formula & space group & case & method & remark & result & measured \\
\hline
ScGaN2 & R-3m & at 4 GPa & DFT (PBEsol) & - & conduction-band effective mass 0.48 m_0 & - \\
Zr3Al & Pm-3m & at 4 GPa & PBE+SOC & - & calculated band gap E$_g$ 0.00 eV & Zr3Al (Pm-3m) at ambient pressure: band gap 0 eV (a metal, no gap) \\
B32 NaIn & - & +1.2% biaxial strain in the (001) plane & DFT (PBEsol) & - & DOS near E$_F$ (about ±0.2 eV) 0.236 states/eV per atom; mean Fermi velocity ⟨v$_F$⟩ 7.478 10⁵ m/s; ħω_p (directional average) 3.697 eV; Drude plasma frequency for light polarized in the basal plane 3.770 eV; intraband plasma energy for polarisation parallel to the c axis 3.546 eV; directionally averaged resistivity–mean free path product 29.40 10⁻¹⁶ Ω m² & - \\
PtCu$_2$Al & Fm-3m & - & r2SCAN+rVV10 & doubtful: it includes the strain energy of another functional's geometry & ΔE$_f$ -0.37 eV per atom & - \\
hexagonal TiB$_2$ & - & at 4.5 GPa & DFT (r2SCAN) & - & DOS near E$_F$ (about ±0.2 eV) 0.127 states/eV per atom; ħω_p (directional average) 3.742 eV; Drude plasma frequency for light polarized in the basal plane 3.838 eV; intraband plasma energy for polarisation parallel to the c axis 3.544 eV; directionally averaged resistivity–mean free path product 22.50 10⁻¹⁶ Ω m²; basal-plane resistivity scaling figure of merit (ρ$_{0λ}$) 20.64 10⁻¹⁶ Ω m² & - \\
potarite (PdHg) & P4/mmm & - & SevenNet-0 (machine-learned potential) & - & stiffness matrix element C44 31.80 GPa; ν$_H$ 0.418; v$_L$ (polycrystal) 3.119 km/s; polycrystalline transverse sound velocity 1.171 km/s; Debye characteristic temperature from elastic data 150.3 K & - \\
MgGeN$_2$ & R-3m & - & DFT (r2SCAN) & - & conduction-band effective mass 0.40 m_0 & - \\
rock-salt CdTe & Fm-3m & - & DFT (PBEsol) & - & DOS near E$_F$ (about ±0.2 eV) 0.466 states/eV per atom; mean Fermi velocity ⟨v$_F$⟩ 5.935 10⁵ m/s; energy difference ΔE with respect to the zincblende phase 125.0 meV/atom & - \\
YAlN$_2$ & P3m1 & +1.5% biaxial strain in the (0001) plane & DFT (r2SCAN) & doubtful & direction-averaged hole mass m$_h$ (harmonic mean) 2.642 m_0 & - \\
zinc-blende InP & F-43m & at 4 GPa & DFT (PBEsol) & - & length of lattice vector a 5.771 angstrom; crystal density 5.037 g/cc; mean NN distance 2.499 angstrom; minimum distance from P to its nearest neighbors 2.499 angstrom; longest center-to-vertex distance in the P coordination polyhedron 2.499 angstrom; volumetric strain -5.128 % & InP (cubic, F-43m) at ambient pressure: a = 5.87 Å (single crystal), density 4.81 g/cm³ (300 K) \\
fcc Ir & Fm-3m & +3% biaxial strain in the (001) plane, other dimensions held & DFT (r2SCAN) & - & ρ$_{ab}$ (phonon-limited, 300 K) 6.844 uOhm cm; phonon contribution to the c-axis resistivity at room temperature 7.098 uOhm cm; e-ph coupling constant 0.551; electron mean free path λ (300 K) 6.020 nm & unstrained Ir (Fm-3m): resistivity 4.71 μΩ cm (wrought metal); unstrained Ir (fcc, Fm-3m): resistivity 5.3 μΩ cm (273 K), electron–phonon coupling constant 0.35 \\
AlGaN$_2$ & R-3m & - & optB86b-vdW & - & conduction-band effective mass 0.32 m_0 & - \\
RuCuNb$_2$ & P4/mmm & - & PET-OMAD-S (machine-learned potential) & - & lowest ω$_{opt}$(Γ) (< 0 if imaginary) 130.0 cm⁻¹ & - \\
CsCl-type YAu & - & - & DFT (PBE) & - & V/N 23.4 Å³/atom & volume 22.54 Å³/atom (diffraction) \\
In3BN4 & R-3m & - & GFN1-xTB (tight binding) & - & lowest ω$_{opt}$(Γ) (< 0 if imaginary) -699.6 cm⁻¹ & - \\
hcp Y & P6$_3$/mmc & at 4 GPa & DFT (PBEsol) & - & stiffness matrix element C13 34.76 GPa; stiffness matrix element C33 101.4 GPa; stiffness matrix element C44 25.59 GPa; ν$_H$ 0.278; v$_L$ (polycrystal) 4.157 km/s; polycrystalline transverse sound velocity 2.304 km/s & Y (P63/mmc) at ambient pressure: C33 76.9 GPa, C44 24.31 GPa; Y (hcp, P63/mmc) at ambient pressure: C13 21 GPa (single crystal, 350 K); Y (α, P63/mmc) at ambient pressure: Poisson's ratio 0.27, longitudinal speed of sound 4280 m/s, transverse speed of sound 2420 m/s \\